Computed values

Q: What does r2SCAN meta-GGA give for a substitutional Mg impurity at the Pb site (Mg_{Pb}) in pyrite-type lead dioxide (dopant: Mg, 25%)?
A: The unit-cell parameter a is 5.284 Å, the average bond length at the dopant site (6 nearest neighbors) is 2.122 Å and the volumetric strain based on volume per atom is -4.562 %.

Task: estimate the r²SCAN+rVV10 result for a substitutional Co impurity at the Fe site (Co_{Fe}) (next to 4 Fe and 8 Pt) in Fe3Pt5 (C2/c, monoclinic) (site fraction 1/12).
Answer: electronic density of states near the Fermi level (within about 0.4 eV) 0.580 states/eV per atom, spin polarization around the Fermi energy -46.64 %, total spin moment per cell 45.72 μ_B and largest single-site spin moment (m_max) 3.421 μ_B

Task: estimate the HSE06 hybrid DFT result for a substitutional Ir impurity at the Pt site (Ir_{Pt}) in Ti3Pt (Pm-3n, cubic) (dopant: Ir, 25%).
Answer: electronic density of states near the Fermi level (within about 0.4 eV) 0.886 states/eV per atom

Task: estimate the PET-MAD-S 1.6 (machine-learned potential) result for Pd4Cu3In2 (C2/m, monoclinic).
Answer: Debye temperature (elastic) 256.4 K

Q: What does MACE-MPA-0 (machine-learned potential) give for Fe5Si3 (Im-3m, cubic)?
A: The cell volume per atom is 11 Å3/atom.
In the lab, Fe5Si3 (P63/mcm) shows a volume of 11.58 Å³/atom (diffraction).

Task: estimate the r²SCAN+rVV10 result for a neutral Ni vacancy in PdNiZn5 (P4/mmm) (28-atom cell).
Answer: electronic density of states near the Fermi level (within about 0.4 eV) 0.335 states/eV per atom

Q: What does r²SCAN+SOC give for SmScSi (I4/mmm, tetragonal)?
A: The net spin moment is 2.0 μ_B/atom.

Task: estimate the WC result for a substitutional Ge impurity at the In site (Ge_{In}) (site 2 of 5) in In5Al2P7 (P1, triclinic) (site fraction 1/10) (remark: doubtful: it includes the strain energy of another functional's geometry).
Answer: energy of substitution 1.1 eV

Task: estimate the BEEF-vdW result for Ge4C (110) (C2/m, monoclinic) (d_slab = 7.2 Å).
Answer: workfunction 4.4 eV

Task: estimate the r2SCAN meta-GGA result for SrCaAg (I4mm, tetragonal).
Answer: E_f -0.2 eV/atom

Task: estimate the DFT (PBEsol) result for a substitutional Fe impurity at the Te site (Fe_{Te}) (site 1 of 5) in Ga7Te10 (R32, rhombohedral) (site fraction 1/20).
Answer: energy of substitution 2.6 eV

Q: What does DFT (PBEsol) give for Fe4CoIr7 (Cmmm, orthorhombic) (remark: not the ground state)?
A: The enthalpy of mixing ΔH_mix from the Cmmm end members Fe5Ir7 and Co5Ir7 is -0.119 meV per atom, the Poisson's ratio (Hill) is 0.210, the isotropic aggregate VP is 5.162 km/s, the isotropic aggregate VS is 3.128 km/s and the Debye temperature (elastic) is 441.2 K.

Task: estimate the N12 result for Ti3Nb2C4 (001) (C2/m, monoclinic) (d_slab = 13.1 Å).
Answer: workfunction 3.1 eV

Q: What does WC give for a substitutional Te impurity at the S site (Te_{S}) (next to 3 Sn) in a sheet of TaSn2S4Se2 (site fraction 1/12) (remark: doubtful: it includes the strain energy of another functional's geometry)?
A: The energy of substitution is 0.7 eV.

Task: estimate the BEEF-vdW result for Fe8Ga (I4/mmm, tetragonal).
Answer: electronic density of states near the Fermi level (within about 0.2 eV) 0.858 states/eV per atom, spin polarization around the Fermi energy -35.33 % and largest single-site spin moment (m_max) 2.468 μ_B

Task: estimate the DFT (PBEsol) result for SrMgAl4 (10-10) (P6/mmm, hexagonal) (d_slab = 4.0 Å).
Answer: calculated bandgap 0.0 eV

Q: What does DFT (PBEsol) give for neutral Te on the Se site (Te_{Se}) (site 1 of 3) in Pb6SSe3Te2 (P4mm, tetragonal) (periodic cell with 24 atoms)?
A: The calculated occupied-unoccupied gap is 0.135 eV.

Q: What does r²SCAN+rVV10 give for the (100) surface of InCrO3 (Pnma) (8.0 Å film) (remark: not the ground state)?
A: The largest single-site spin moment (m_max) is 2.540 μ_B.

Q: What does r2SCAN meta-GGA give for Sc3Ru4In (C2/m, monoclinic)?
A: The cell volume per atom is 16 Å3/atom.

Q: What does PBEsol+DMFT give for NbCuTe2 (001) (P21/m, monoclinic) (d_slab = 6.9 Å)?
A: The calculated bandgap is 0.0 eV.

Task: estimate the r2SCAN meta-GGA result for Rh3Co7 (110) (Amm2, orthorhombic) (d_slab = 5.8 Å).
Answer: net spin moment 1.7 μ_B/atom

Task: estimate the HSE06 hybrid DFT result for a substitutional Cd impurity at the Ru site (Cd_{Ru}) in tetragonal perovskite SRO (I4/mcm, tetragonal) (site fraction 1/8) (remark: doubtful).
Answer: total spin moment per cell 12 μ_B and largest single-site spin moment (m_max) 2.034 μ_B

Q: What does DFT (PBEsol) give for Nb2Mo (I4/mmm, tetragonal)?
A: The calculated bandgap is 0.0 eV.

Q: What does DFT (PBEsol) give for a substitutional Sn impurity at the Ga site (Sn_{Ga}) in Co7Ga (Fm-3m, cubic) (site fraction 1/4)?
A: The electronic density of states near the Fermi level (within about 0.4 eV) is 1.382 states/eV per atom, the spin polarization around the Fermi energy is -55.17 %, the total spin moment per cell is 39.25 μ_B and the largest single-site spin moment (m_max) is 1.570 μ_B.